Simulation summary

[PBEsol] LaLuAl2O6 (P-3m1), at 12 GPa: mean atomic volume = 12 Å³ per atom
[MACE-MPA-0 (machine-learned potential)] Ti2NbCo4Al5 (Pm), -1.5% biaxial strain in the (100) plane: mean atomic volume = 14 Å³ per atom
[r2SCAN] BaSrNb2O6 (P4/mmm), at 10 GPa: mean atomic volume = 13 Å³ per atom
[r2SCAN+D3(BJ)] SnSiO4 (Cmmm), +0.8% biaxial strain in the (001) plane: mean atomic volume = 10 Å³ per atom
[PBE] Ti3Pd (Pm-3m): mean atomic volume = 17 Å³ per atom
[r2SCAN] rock-salt GaAs (Fm-3m): mean atomic volume = 19 Å³ per atom [experiment: GaAs (F-43m): volume = 22.59 Å³/atom (diffraction)]
[PET-OMat-S (machine-learned potential)] Ba3Ti3O8 (C2/m), -1% uniaxial strain along [100]: mean atomic volume = 14 Å³ per atom
[PBE+D3] Ag5CuSn2 (Pm), -2.4% uniaxial strain along [001]: mean atomic volume = 18 Å³ per atom
[PBEsol+D3(BJ)] BaCaC2O6 (R-3m): mean atomic volume = 14 Å³ per atom [experiment: BaCaC2O6 (P21): volume = 13.45 Å³/atom (diffraction)]
[PBE] HfTaSi4 (F222): mean atomic volume = 15 Å³ per atom
[PET-OMat-S (machine-learned potential)] Ni3Sn2Sb2 (C2/m), +2% biaxial strain in the (001) plane: mean atomic volume = 19 Å³ per atom
[MACE-MPA-0 (machine-learned potential)] Fe7Co (P2/m), +1.6% biaxial strain in the (100) plane: mean atomic volume = 12 Å³ per atom
[PET-OMAD-S (machine-learned potential)] AuInSn (Amm2), +2% uniaxial strain along [001]: mean atomic volume = 24 Å³ per atom
[CHGNet 0.3.0 (machine-learned potential)] Ge, at 3 GPa: mean atomic volume = 23 Å³ per atom [experiment: Ge (Fd-3m) at ambient pressure: volume = 22.63 Å³/atom (diffraction)]
[PBE] CrSb2 (Fdd2), -3% biaxial strain in the (010) plane: mean atomic volume = 22 Å³ per atom [experiment: unstrained CrSb2 (Pnnm): volume = 22.59 Å³/atom (diffraction)]
[PBEsol] PbV2SnO6 (Fm-3m): mean atomic volume = 11 Å³ per atom
[PBEsol] Zr3CN (R3m): mean atomic volume = 15 Å³ per atom
[PBEsol] Pd5TlAs (P4/mmm), -1% uniaxial strain along [100]: mean atomic volume = 16 Å³ per atom
[PBEsol] In2PAs (I-42d), +1.5% uniaxial strain along [001]: mean atomic volume = 27 Å³ per atom
[LDA] VMoN2 (P63/mmc): mean atomic volume = 9 Å³ per atom
[optB88-vdW] Ba2TiSnO6 (Amm2), +2.4% uniaxial strain along [100]: mean atomic volume = 14 Å³ per atom
[SevenNet-0 (machine-learned potential)] HfZr3O8 (Cmmm): mean atomic volume = 11 Å³ per atom
[PBEsol] CuRh2Se4 (Fd-3m), at 5 GPa: mean atomic volume = 18 Å³ per atom
[PET-MAD-S 1.6 (machine-learned potential)] Nb2O5 (Pmm2), +4.5% biaxial strain in the (001) plane: mean atomic volume = 13 Å³ per atom [experiment: unstrained Nb2O5 (C2/c): volume = 11.91 Å³/atom (diffraction)]
[PBE] Fe2Co3Ni3 (Pmmm), -1.2% uniaxial strain along [100]: mean atomic volume = 11 Å³ per atom
[PET-MAD-S 1.6+D3(BJ) (machine-learned potential)] ferroelectric LiTaO3 (R3c), +1.5% biaxial strain in the (0001) plane: mean atomic volume = 11 Å³ per atom [experiment: unstrained LiTaO3 (R3c): volume = 10.57 Å³/atom (293 K, diffraction)]
[MACE-MPA-0+D3(BJ) (machine-learned potential)] Cd3SiO5 (P4/nmm), -0.5% biaxial strain in the (001) plane: mean atomic volume = 13 Å³ per atom
[GFN1-xTB (tight binding)] PbBi2Te4 (I-4m2): mean atomic volume = 32 Å³ per atom
[LAK] Pb2SSe (P4/mmm), -1% uniaxial strain along [001]: mean atomic volume = 30 Å³ per atom
[r2SCAN+rVV10] InGaS2 (P-6m2): mean atomic volume = 24 Å³ per atom
[MACE-MPA-0 (machine-learned potential)] Ge3Si2C (P3m1), -0.5% biaxial strain in the (0001) plane: mean atomic volume = 18 Å³ per atom
[CHGNet 0.3.0 (machine-learned potential)] L10 NiFe (P4/mmm), -0.75% uniaxial strain along [001]: mean atomic volume = 11 Å³ per atom [experiment: unstrained NiFe (P4/mmm): volume = 11.49 Å³/atom (diffraction)]